Computed values

- ordered Sn₀.₅Si₀.₅S₂ (I4̄, no. 82), on the lattice of GeSiS4: optB88-vdW (remark: doubtful: it relaxed to a cell whose proportions differ from the given one's by over 8%) calculated smallest direct gap 1.668 eV
- NaMgBN2 (I-4m2), -2.25% uniaxial strain along [001], other dimensions held: ωB97X calculated smallest direct gap 8.616 eV
- RbGaPH (P63mc), on the lattice of RbAlPH: DFT-HSE06 calculated smallest direct gap 2.578 eV
- ordered Ge₀.₂₅Si₀.₇₅ (Cmcm, no. 63), -2.25% biaxial strain in the (001) plane: r²SCAN0 calculated smallest direct gap 1.536 eV
- TiHfSi₂S₈ (I4̄m2, no. 119), -2.25% uniaxial strain along [100]: DFT-PBEsol calculated smallest direct gap 1.226 eV
- MgBaPF (P4/nmm, no. 129): DFT-HSE06 calculated smallest direct gap 2.469 eV
- Cs₂SCl₄IBr (I4mm, no. 107): TM calculated smallest direct gap 1.597 eV
- ordered Mg₀.₅Zn₀.₅Te (Pmc2₁, no. 26), +1.2% biaxial strain in the (100) plane: r²SCANh calculated smallest direct gap 2.597 eV
- Ga₂InP₂As (I4̄m2, no. 119), at 2 GPa: HSE12 calculated smallest direct gap 2.033 eV
- ordered Ga₀.₂₅Al₀.₇₅N (R3m, no. 160), -1% biaxial strain in the (0001) plane: RS-DDH calculated smallest direct gap 5.042 eV; vs lab value: Ga0.25Al0.75N (alloy, wurtzite, P63mc): band gap 5.25 eV (film, 300 K, deep-UV photoluminescence)
- CdZnSSe (Cm, no. 8), +1% biaxial strain in the (001) plane: DFT-HSE06 calculated smallest direct gap 2.141 eV; vs lab value: Cd0.5Zn0.5S0.5Se0.5 (wurtzite, P63mc): band gap 2.43 eV (film, 300 K, optical transmission)
- potassium tantalum arsenide (KTaAs₂) (I4̄2d, no. 122), -0.8% biaxial strain in the (001) plane: GW (G0W0 from HSE06) calculated smallest direct gap 1.209 eV
- B5N3PAs (Imm2): GW (G0W0 from HSE06) calculated smallest direct gap 1.607 eV
- half-Heusler PbPtZr, on the lattice of ZrPtSn: mTASK calculated smallest direct gap 1.966 eV
- PbCdTeO₆ (P312, no. 149), on the lattice of CdSnTeO6: DD-RSH-CAM calculated smallest direct gap 4.284 eV
- calcium aluminum selenide (Ca₂Al₂Se₅) (Ima2, no. 46): r²SCAN0 calculated smallest direct gap 2.422 eV
- SnCa₂GeSe₄ (P2/m, no. 10), -0.75% biaxial strain in the (001) plane: DD-PBE0 calculated smallest direct gap 1.482 eV
- ordered GeS₀.₅Te₁.₅ (Cm, no. 8), +1.6% biaxial strain in the (001) plane, other dimensions held: HSE06+D3(BJ) (remark: doubtful: a control may not isolate what it is meant to, or may not be quite as described) calculated smallest direct gap 0.793 eV, elastic strain energy 3.234 meV per atom, mean in-plane stress (negative in compression) 0.957 GPa
- Ga2SSe2 (Imm2): DFT-PBEsol calculated smallest direct gap 1.290 eV
- Mg2ZnO3 (P-6m2), -1% biaxial strain in the (0001) plane: PBEsol+U calculated smallest direct gap 2.659 eV
- ordered Sc₀.₇₅Al₀.₂₅N (Pm3̄m, no. 221), +4.5% biaxial strain in the (001) plane, other dimensions held: DFT-r2SCAN calculated smallest direct gap 0.827 eV
- CdThNAs (R3̄m, no. 166), +1.5% uniaxial strain along [11-20], other dimensions held: DFT-HSE06 calculated smallest direct gap 1.216 eV, elastic strain energy 2.341 meV per atom, uniaxial stress (+ tensile, − compressive) 2.355 GPa
- RbKCaSnO4 (P2/m), +1.5% biaxial strain in the (001) plane: DFT-r2SCAN calculated smallest direct gap 2.682 eV
- Ba₂Te₂SeS (P1, no. 1), -2.4% biaxial strain in the (001) plane: evGW0@r²SCAN calculated smallest direct gap 2.050 eV
- yttrium thallium sulfide (YTlS₂) (R3̄m, no. 166): DFT-HSE06 calculated smallest direct gap 3.266 eV
- InZnAsSe (R3m, no. 160), +1% biaxial strain in the (0001) plane: DFT-HSE06 calculated smallest direct gap 0.969 eV, elastic strain energy 1.745 meV per atom, mean in-plane stress (negative in compression) 1.191 GPa
- BaSrAg2P2 (P-3m1), -2.4% biaxial strain in the (0001) plane: DFT-HSE06 calculated smallest direct gap 1.064 eV, elastic strain energy 14.23 meV per atom, mean in-plane stress (negative in compression) -4.094 GPa
- Ga₂MgGeN₄ (I4̄2m, no. 121), on the lattice of MgGa2SnN4: DFT-PBEsol calculated smallest direct gap 1.507 eV
- ordered In₀.₅Ga₀.₅N (I4̄2d, no. 122): evGW0@r²SCAN calculated smallest direct gap 1.207 eV; vs lab value: In0.5Ga0.5N (alloy, wurtzite, P63mc): band gap 1.75 eV (film, 295 K, optical absorption)
- Cs2NaInI4 (P2/m), +3% biaxial strain in the (001) plane, other dimensions held: DFT-HSE06 calculated smallest direct gap 3.700 eV
- ordered GaP₀.₅Sb₀.₅ (Cm, no. 8): evGW0@r²SCAN calculated smallest direct gap 1.308 eV
- ordered Cs₀.₅Li₀.₅I (P4/nmm, no. 129), +1.5% uniaxial strain along [001]: GW (G0W0 from r²SCAN) calculated smallest direct gap 6.059 eV